* ordered Mg0.75Zn0.25Se in P-43m, #215: r2SCAN second-order elastic constant C44 28.22 GPa, ν (Hill average) 0.334, polycrystalline longitudinal elastic wave velocity vl 4.623 km s⁻¹, shear sound speed (polycrystalline) 2.306 km s⁻¹, elastic-constant Debye temperature TD 262.1 K
* Pb3Si in P-4m2, #115: PET-OMAD-S (machine-learned potential) second-order elastic constant C44 15.01 GPa, ν (Hill average) 0.362, polycrystalline longitudinal elastic wave velocity vl 2.545 km s⁻¹, shear sound speed (polycrystalline) 1.184 km s⁻¹, elastic-constant Debye temperature TD 121.0 K
* Y2Si3As4O3 in P-42_1m, #113: SevenNet-0 (machine-learned potential) second-order elastic constant C44 18.48 GPa, ν (Hill average) 0.366, polycrystalline longitudinal elastic wave velocity vl 4.417 km s⁻¹, shear sound speed (polycrystalline) 2.030 km s⁻¹, elastic-constant Debye temperature TD 248.3 K
* Hf2TiC2N in P3m1, #156: PET-MAD-S 1.6 (machine-learned potential) second-order elastic constant C44 185.6 GPa, ν (Hill average) 0.203, polycrystalline longitudinal elastic wave velocity vl 6.603 km s⁻¹, shear sound speed (polycrystalline) 4.031 km s⁻¹, elastic-constant Debye temperature TD 587.2 K
* SnSi3C2Ge2 in P3m1: MACE-MPA-0 (machine-learned potential) second-order elastic constant C44 2.89 GPa
* Ta2CrC3 in P-3m1, #164: PET-OMat-S (machine-learned potential) second-order elastic constant C44 197.4 GPa, ν (Hill average) 0.227, polycrystalline longitudinal elastic wave velocity vl 6.354 km s⁻¹, shear sound speed (polycrystalline) 3.775 km s⁻¹, elastic-constant Debye temperature TD 569.5 K
* ordered Ga0.25Sc0.25Al0.5N in R-3m, #166: PET-OMat-S (machine-learned potential) second-order elastic constant C44 128.5 GPa
* TaSi2C3 in P3m1: SevenNet-l3i5 (machine-learned potential) second-order elastic constant C44 48.69 GPa
* body-centered cubic W: PBE second-order elastic constant C44 144.0 GPa, ν (Hill average) 0.291, polycrystalline longitudinal elastic wave velocity vl 5.163 km s⁻¹, shear sound speed (polycrystalline) 2.801 km s⁻¹, elastic-constant Debye temperature TD 368.2 K [lab value: C44 = 153 GPa (single crystal), Poisson's ratio = 0.29 (bcc), longitudinal speed of sound = 5410 m/s (polycrystal, drawn), transverse speed of sound = 2870 m/s (bcc), Debye temperature = 315 K (average value)]
* Cd2HgZn3Te6 in P3m1, #156: MACE-MPA-0+D3(BJ) (machine-learned potential) second-order elastic constant C44 11.67 GPa
* HfTaNb4N6 in P3m1, #156: MACE-MPA-0 (machine-learned potential) second-order elastic constant C44 120.2 GPa, ν (Hill average) 0.309, polycrystalline longitudinal elastic wave velocity vl 7.646 km s⁻¹, shear sound speed (polycrystalline) 4.022 km s⁻¹, elastic-constant Debye temperature TD 601.2 K
* ScAlP2 in P3m1, #156: PET-OMat-S (machine-learned potential) second-order elastic constant C44 8.83 GPa, ν (Hill average) 0.396, polycrystalline longitudinal elastic wave velocity vl 6.070 km s⁻¹, shear sound speed (polycrystalline) 2.519 km s⁻¹, elastic-constant Debye temperature TD 296.2 K
* SrInSn in P63/mmc: PBEsol second-order elastic constant C44 30.44 GPa, ν (Hill average) 0.245, polycrystalline longitudinal elastic wave velocity vl 3.407 km s⁻¹, shear sound speed (polycrystalline) 1.980 km s⁻¹, elastic-constant Debye temperature TD 209.6 K
* ZnSiN2 in R3m, #160: PET-MAD-S 1.6+D3(BJ) (machine-learned potential) second-order elastic constant C44 82.57 GPa, ν (Hill average) 0.279, polycrystalline longitudinal elastic wave velocity vl 8.157 km s⁻¹, shear sound speed (polycrystalline) 4.520 km s⁻¹, elastic-constant Debye temperature TD 688.5 K
* FeCoPtNi5 in P4/mmm: PET-OMat-S (machine-learned potential) second-order elastic constant C44 127.1 GPa
* TiNiSi in F-43m, #216: PBE second-order elastic constant C44 103.0 GPa, ν (Hill average) 0.253, polycrystalline longitudinal elastic wave velocity vl 7.395 km s⁻¹, shear sound speed (polycrystalline) 4.255 km s⁻¹, elastic-constant Debye temperature TD 577.5 K
* ordered KI0.75Cl0.25 in Pm-3m, #221: PBE second-order elastic constant C44 4.16 GPa, ν (Hill average) 0.273, polycrystalline longitudinal elastic wave velocity vl 2.702 km s⁻¹, shear sound speed (polycrystalline) 1.510 km s⁻¹, elastic-constant Debye temperature TD 142.8 K
* CuGaO2 in R3m: SevenNet-l3i5 (machine-learned potential) second-order elastic constant C44 14.91 GPa
* face-centered cubic Pd: PBE second-order elastic constant C44 63.90 GPa [lab value: C44 = 71.37 GPa (single crystal, 293 K, ultrasonic)]
* rock-salt TiC in Fm-3m, #225: PBE second-order elastic constant C44 169.9 GPa, ν (Hill average) 0.210, polycrystalline longitudinal elastic wave velocity vl 10.02 km s⁻¹, shear sound speed (polycrystalline) 6.072 km s⁻¹, elastic-constant Debye temperature TD 921.8 K [lab value: C44 = 175 GPa, Poisson's ratio = 0.19 (bulk value), longitudinal speed of sound = 10.12 km/s (ceramic, ultrasonic pulse-echo), transverse speed of sound = 6.1 km/s (ceramic, 96% dense, pulse-echo ultrasonic), Debye temperature = 940 K (from elastic constants, per gram-atom of alloy)]
* NiAg in P-6m2, #187: EAM (force field) second-order elastic constant C44 31.62 GPa, ν (Hill average) 0.369, polycrystalline longitudinal elastic wave velocity vl 4.280 km s⁻¹, shear sound speed (polycrystalline) 1.952 km s⁻¹, elastic-constant Debye temperature TD 268.4 K
* VMnN in I-4m2, #119: MACE-MPA-0 (machine-learned potential) second-order elastic constant C44 67.75 GPa, ν (Hill average) 0.185, polycrystalline longitudinal elastic wave velocity vl 5.328 km s⁻¹, shear sound speed (polycrystalline) 3.312 km s⁻¹, elastic-constant Debye temperature TD 506.6 K
* Ta6CN2 in P312, #149: SevenNet-0 (machine-learned potential) second-order elastic constant C44 81.62 GPa, ν (Hill average) 0.371, polycrystalline longitudinal elastic wave velocity vl 5.056 km s⁻¹, shear sound speed (polycrystalline) 2.292 km s⁻¹, elastic-constant Debye temperature TD 321.3 K
* Cu3F2Br4 in I4/mmm, #139: PET-MAD-S 1.6 (machine-learned potential) second-order elastic constant C44 10.34 GPa